Calculations on rhombohedral YAlO₃ (R-3c) (+1.2% biaxial strain in the (0001) plane) with B3PW91 yield a calculated band gap Eg of 6.93 eV.
Calculations on orthorhombic Nb₃CuAu₂Zn₆ (Cmmm) (-1.2% uniaxial strain along [010]) with DFT (r2SCAN) yield a calculated band gap Eg of 0.00 eV.
Calculations on tetragonal Ba₂BeN₂ (I4/mmm) with evGW0@r2SCAN yield a calculated band gap Eg of 1.58 eV.
With hybrid DFT (HSE06), we obtain for cubic Zr₂WAu (Fm-3m) a calculated band gap Eg of 0.00 eV.
Calculations on ScPt2 (I4/mmm) with HISS yield a calculated band gap Eg of 0.00 eV. Experiment gives ScPt2 (Laves, Fd-3m) a band gap of 0 eV (a metal, no gap).
With MS2, we obtain for trigonal CuInSb (P3m1) a calculated band gap Eg of 0.00 eV.
Calculations on orthorhombic CsNa₂Bi (Pmmn) (-1.5% uniaxial strain along [010]) with DFT-PBEsol yield a calculated band gap Eg of 0.00 eV.
Calculations on cubic Mg₆Ga₂N (Fm-3m) with DFT-PBEsol yield a calculated band gap Eg of 0.00 eV.
Calculations on In3ScAl2Sb6 (Pmm2) with hybrid DFT (HSE06) yield a calculated band gap Eg of 1.11 eV.
Calculations on orthorhombic BAl₂N₃ (Cmc2₁) with hybrid DFT (HSE06) yield a calculated band gap Eg of 6.05 eV.
With r2SCAN-L, we obtain for monoclinic In₂STeSe (Cc) a calculated band gap Eg of 1.20 eV.
With DFT (r2SCAN), we obtain for tetragonal LaPd₅P (P4/mmm) a calculated band gap Eg of 0.00 eV.
With HISS+SOC, we obtain for Ag2ZnBr4 (I-4) a calculated band gap Eg of 3.80 eV.
With evGW@r2SCAN, we obtain for 3C-AlN (+4.5% uniaxial strain along [001]) a calculated band gap Eg of 5.36 eV. Measurements on unstrained AlN (zincblende, F-43m) find a band gap of 5.34 eV.
Calculations on CaLaZn (Cm) with hybrid DFT (HSE06) yield a calculated band gap Eg of 0.00 eV.
With HSE06+D3(BJ), we obtain for 3R-WS₂ (at 1.5 GPa) a calculated band gap Eg of 1.44 eV. Experiment gives WS2 (3R, R3m) at ambient pressure an optical gap of 2.07 eV.
Calculations on trigonal Hf₂PtS₆ (P-3m1) (+2% uniaxial strain along [11-20]) with DFT (LDA) yield a calculated band gap Eg of 0.70 eV.
Calculations on fergusonite LaNbO₄ with hybrid DFT (HSE06) yield a calculated band gap Eg of 5.15 eV. Measurements on it find a band gap of 4.35 eV (monoclinic fergusonite, powder, UV-vis diffuse reflectance).
Calculations on B1 CsBr with MS2 yield a calculated band gap Eg of 4.98 eV. Measurements on CsBr (Pm-3m) find a band gap of 7.3 eV.
Calculations on tetragonal Rb₂HCl (P4/mmm) with MVS yield a calculated band gap Eg of 4.27 eV.
Calculations on rhombohedral Sr₂NiGe (R3m) with DFT (LDA) yield a calculated band gap Eg of 0.00 eV.
With hybrid DFT (HSE06), we obtain for cubic TaNi₄Ga (F-43m) a calculated band gap Eg of 0.00 eV.
Calculations on Ca2SnF8 (C2/m) (+0.75% shear strain between [010] and [001]) with DD-RSH-CAM yield a calculated band gap Eg of 11.41 eV.
Calculations on cubic Nb₇Ge (Pm-3) with HISS yield a calculated band gap Eg of 0.00 eV.